DFT results

* ScLa3S4 (Cmmm), constrained to the La3YS4 lattice: hybrid DFT (HSE06) calculated Eg 0.0 eV
* GaLiTe2 (P-4m2): DFT (PBEsol) calculated Eg 0.6 eV; vs observed: GaLiTe2 (chalcopyrite, I-42d): band gap = 2.31 eV
* LaPtZn (P-6m2): hybrid DFT (HSE06) calculated Eg 0.0 eV
* CdZnBeTe3 (Cc): HISS calculated Eg 2.9 eV
* Al4Se3O2 (C2/m): DFT-LDA calculated Eg 0.0 eV
* Cu5AgSi (P4/mmm): hybrid DFT (HSE06) calculated Eg 0.0 eV
* defect chalcopyrite Ga2CdS4 (I-4): B1WC calculated Eg 3.2 eV; vs observed: band gap = 3.44 eV (defect chalcopyrite, 298 K)
* AlIn2PSb2 (Cm), 4 GPa: r²SCAN0 calculated Eg 2.2 eV
* FeV2 (Fddd): WC calculated Eg 0.0 eV
* Zr3O (R-3c): DFT-LDA calculated Eg 0.0 eV
* orthorhombic MgGeN2 (Pna21): DFT-LDA calculated Eg 2.9 eV; vs observed: MgGeN2 (Pna21): band gap = 4.28 eV (film, optical transmittance)
* ZnCdMg2O4 (P-4m2), uniaxial strain ∥ [001]: +1%, transverse dimensions constant: M06-SX calculated Eg 3.1 eV
* ThLi2K2O4 (C2/m), (001) biaxial strain, ε = -1.5%: M08-SO calculated Eg 6.9 eV
* MgSnF6 (R-3): GW (G0W0@r²SCAN) calculated Eg 10.1 eV
* MoNbTiP3 (R3): DFT (r2SCAN) calculated Eg 0.0 eV
* TlLi2AsI6 (R-3), under uniaxial strain of +2% in the [0001] direction: evGW0@r²SCAN calculated Eg 3.3 eV